DFT results

trigonal ordered Hg0.5Zn0.5S (No. 156), (0001) biaxial strain, ε = -3.6% | r²SCAN | computed electronic band gap 0.8 eV
cubic niobium monoxide (No. 221), (001) biaxial strain, ε = -2% | GGA-PBEsol (remark: without LO-TO splitting) | highest phonon wavenumber at q = 0 (without LO–TO splitting) 587 cm^-1
orthorhombic Cd3 Se1 Te2 (No. 44) | PET-OMat-S (machine-learned potential) | formation energy from the elements -0.5 eV/atom
tetragonal cobalt monoxide (No. 131) | GGA-PBEsol | mass per unit volume 6.772 g/cc | nearest-neighbor distance averaged over all atoms 1.854 Å | lattice constant a 2.674 Å | c-axis lattice parameter 5.140 Å | average of the 4 shortest interatomic distances from the Co site 1.854 Å [experiment: CoO (Fm-3m): density 6.46 g/cm³]
orthorhombic Ca1 O6 Sr1 Ta2 (No. 38) | SevenNet-0 (machine-learned potential) | atomic volume 13 Å³/atom
tetragonal Co3 Fe4 Pt1 (No. 123) | AM05 | magnetic moment per atom 2.0 μB per atom
monoclinic C7 Ta4 W1 Zr2 (No. 8) | PET-MAD-S 1.6 (machine-learned potential) | G_Hill 151.2 GPa | Hill Young's modulus EH 378.8 GPa | Poisson's ratio (Voigt–Reuss–Hill average) 0.253 | polycrystalline longitudinal elastic wave velocity vl 6.139 km/s | polycrystalline shear wave velocity 3.532 km/s | Debye temperature from elastic constants 517.5 K
tetragonal ordered Rb0.6Na0.4Br (No. 139), 4 GPa | GGA-PBEsol | computed electronic band gap 4.1 eV
TiW2MoS8 (P3m1), +3% uniaxial strain along [11-20] | GFN1-xTB (tight binding) | atomic volume 17 Å³/atom
ZrTiSi2 (Pmmn) | r2SCAN+rVV10 | mean density of states in a window of roughly ±0.2 eV centred on EF 0.385 states/eV per atom
NiCu (P-6m2) | LDA (remark: doubtful) | average band velocity magnitude at EF 3.957 10⁵ m/s
stishovite (silicon dioxide) (No. 136) | r²SCAN | atomic volume 8 Å³/atom [experiment: volume 7.77 Å³/atom (300 K, diffraction)]